Simulation summary

Crystal	Space group	System	measured	Method	Remark	Result
ZnO	P42/mnm	-	ZnO (P63mc): highest zone-centre phonon = 552 cm⁻¹ (the silent B1 mode, at 10 K, by inelastic neutron scattering, on a single crystal)	SOGGA	without LO-TO splitting	ω_max(Γ) 573 cm^-1
Be2Zn2STe3	Pm	-	-	PET-OMat-S (machine-learned potential)	-	Hill shear modulus 31.34 GPa; aggregate Young's modulus Y (VRH) 78.66 GPa; polycrystalline Poisson's ratio ν (Hill average) 0.255; polycrystalline longitudinal sound velocity 4.393 km/s; aggregate shear-wave velocity V_S 2.520 km/s; elastic-constant Debye temperature T_D 290.1 K
MgAgAsO4	Cmcm	-	-	r2SCAN+D3(BJ)-ATM	-	volume 11.9 Å³/atom
TaIrCuAl	F-43m	-	-	mBEEF	-	heat of formation -0.57 eV per atom
LiLaTe2	R-3m	-	-	DFT (PBEsol)	-	elastic-constant Debye temperature T_D 187.6 K
In2TeS4	C2/m	-1.5% biaxial strain in the (001) plane	-	HSE06+D3	-	calculated bandgap 1.83 eV
HgPbS2	P-4m2	-	-	DFT (PBEsol)	doubtful: the cell and its end members may not have kept one structure	mixing enthalpy with respect to F-43m HgS and F-43m PbS 32.04 meV per atom
Al5As3Se3	Pmm2	-	-	HLE16	-	calculated minimum direct band gap 1.884 eV
AuNiP	P4/nmm	-	-	revTPSS	-	calculated bandgap 0.00 eV
half-Heusler TiPdGe	-	+1.5% biaxial strain in the (110) plane	-	DFT (PBEsol)	without LO-TO splitting	ω_max(Γ) 247 cm^-1
GaAl2P3	I-4m2	-	-	PBEsol+D3(BJ)	-	calculated bandgap 1.43 eV
RuAs4	P-1	-	-	SevenNet-l3i5 (machine-learned potential)	-	Hill shear modulus 32.64 GPa; aggregate Young's modulus Y (VRH) 88.91 GPa; maximum zone-centre vibrational frequency of the computational cell 261.9 cm^-1; polycrystalline Poisson's ratio ν (Hill average) 0.362; polycrystalline longitudinal sound velocity 4.707 km/s; aggregate shear-wave velocity V_S 2.191 km/s
D022 VNi3	-	-	volume = 11.14 Å³/atom (diffraction)	r2SCAN-L	-	volume 11.0 Å³/atom
Zn3HgW2O8	P1	+1.2% uniaxial strain along [001]	-	DFT (PBEsol)	-	softest optical mode frequency at q = 0 (negative if unstable) 32.08 cm^-1; average high-frequency dielectric constant 7.086; orientationally averaged refractive index in the long-wavelength limit 2.662
AlBN2	Cm	+1.5% biaxial strain in the (001) plane	-	r2SCAN+rVV10	-	d_max from N to its first coordination shell 1.525 Å; out-of-plane strain normal to (001) -0.429 %
Cd3SeTe2	Imm2	-	-	HSE06 hybrid DFT	doubtful: it includes the strain energy of another functional's geometry	heat of formation -0.63 eV per atom
plutonium(III) chloride	P63/m	+4.5% biaxial strain in the (0001) plane	-	DFT (PBEsol)	doubtful	electronic density of states near the Fermi level (within about 0.2 eV) 2.409 states/eV per atom; spin polarization near E_F 100 %
Na2MgGeSe4	I-4	at 1 GPa	-	HSE06 hybrid DFT	-	calculated minimum direct band gap 3.021 eV
CuMn2InS4	I-42m	-	-	DFT (PBEsol)	-	polycrystalline longitudinal sound velocity 4.692 km/s; aggregate shear-wave velocity V_S 2.190 km/s; elastic-constant Debye temperature T_D 270.5 K
Pt2Mo-type MoNi2	Immm	-	-	HISS	-	volume 11.7 Å³/atom
SrMg3S4	P4/mmm	-	-	DFT (PBEsol)	-	static relative permittivity 38.1
KNa2As	Pmmn	-	-	DFT-LDA	-	heat of formation -0.41 eV per atom
MnCo	Pm-3m	+3.6% biaxial strain in the (110) plane, other dimensions held	-	MACE-MPA-0 (machine-learned potential)	without LO-TO splitting	ω_max(Γ) 210 cm^-1
Cs2CdSnI6	Fm-3m	-	-	BEEF-vdW	without LO-TO splitting	ω_max(Γ) 112 cm^-1